First-principles data

Calculations on BiScO3 (R3c) with hybrid DFT (HSE06) yield a mean atomic volume of 13.9 Å3/atom. When BiScO3 (C2) is measured, the volume is 13.73 Å³/atom (diffraction).
With DFT (r2SCAN), we obtain for RuAsTe (P21/c) a mean atomic volume of 19.9 Å3/atom.
With DFT (r2SCAN), we obtain for Si3Th2 (Imm2) a mean atomic volume of 23.5 Å3/atom.
Calculations on AuBe2Zr2 (P4/mbm) with DFT (r2SCAN) yield a mean atomic volume of 15.7 Å3/atom.
Calculations on K3MgCo2F9 (P4/mmm) with r2SCAN+U yield a mean atomic volume of 13.2 Å3/atom.
Calculations on AgAs2In3Te2 (P-4m2) with r2SCAN+rVV10 yield a mean atomic volume of 30.7 Å3/atom.
With DFT (r2SCAN), we obtain for LuO6RuSr2 (P21/c) a mean atomic volume of 13.4 Å3/atom. Experiment gives it a volume of 13.36 Å³/atom (diffraction).
Calculations on Na2O3Si (Cmc21) with DFT (r2SCAN) yield a mean atomic volume of 12.7 Å3/atom. In the lab, it shows a volume of 12.58 Å³/atom (diffraction).